compound  space group  functional  volume [Å³/atom]  measured
V6IrAs  #200  r²SCAN  13.3  -
SrCa3Mg4  P4/mmm  r²SCAN  32.7  -
MgAlH5  #20  r²SCAN  8.9  -
Sr2Ca6Ni  Fm-3m  r²SCAN  41.1  -
BaSnSb  #187  r2SCAN+rVV10  36.0  -
GeAsTe3  #11  r2SCAN+rVV10  28.6  -
ZrMn5Al  #62  r²SCAN  15.0  -
Rb2AuI  R-3m  r2SCAN+rVV10  44.4  -
C20H20F6O4PS12  #2  r2SCAN+rVV10  11.6  volume 12.20 Å³/atom (293 K, diffraction)
Hf3Ti2As3  P63/mcm  r²SCAN  17.3  -
Ba2IrPt3Ge4  #115  r²SCAN  20.7  -
C7H8ClNO6  #2  r2SCAN+rVV10  9.4  volume 9.93 Å³/atom (223 K, diffraction)
Sc2IrPtIn4  #38  r²SCAN  20.5  -
VOF2  P1  r2SCAN+U  12.5  -
Ni2Pd8Ag  C2/m  r²SCAN  14.5  -
Zr3InN  #167  r²SCAN  18.3  -